Simulation summary

Q: What does GW (G0W0@r2SCAN) give for HfBa2OS3 in No. 71 (-1% biaxial strain in the (001) plane)?
A: The calculated bandgap is 3.03 eV.

Q: What does DFT (r2SCAN) give for LuTaO4 (lutetium tantalate) in No. 36 (on the lattice of LaTaO4)?
A: The calculated bandgap is 3.87 eV.

Q: What does revM11 give for α-strontium aluminate (-1.5% biaxial strain in the (010) plane, other dimensions held)?
A: The calculated bandgap is 11.65 eV.
As measured, unstrained SrAl2O4 (P21) has an optical gap of 6.5 eV (onset of fundamental absorption in VUV spectra).

Q: What does r2SCAN+SOC give for ZnRu3Hf4 in No. 123 (at 4 GPa)?
A: The calculated bandgap is 0.00 eV.

Task: estimate the rev-vdW-DF2 result for AsS2 in No. 164.
Answer: calculated bandgap 0.00 eV

Q: What does DFT (r2SCAN) give for Cr2MoGe in No. 40 (at 9 GPa)?
A: The calculated bandgap is 0.00 eV.

Task: estimate the AM05 result for V3Se in I-42m (+4.5% uniaxial strain along [001]).
Answer: calculated bandgap 0.00 eV

Task: estimate the DFT (PBEsol) result for Sn3Ge2Si7 in No. 156 (remark: doubtful: the gap is so narrow that the bands may be crossed or inverted).
Answer: calculated bandgap 0.06 eV

Q: What does HSE06+D3(BJ) give for Pt3Ta2S4Se6 in No. 156?
A: The calculated bandgap is 0.00 eV.

Task: estimate the SOGGA result for Pt2Cr in No. 71 (remark: not the ground state; doubtful).
Answer: calculated bandgap 0.00 eV

Task: estimate the hybrid DFT (HSE06) result for zinc blende lead telluride in No. 216.
Answer: calculated bandgap 0.88 eV
Experimentally, PbTe (phase not stated) has a band gap of 0.29 eV (298 K, direct, at L, optical absorption).

Task: estimate the vdW-DF-C09 result for TiAg4Te4 in No. 121.
Answer: calculated bandgap 0.98 eV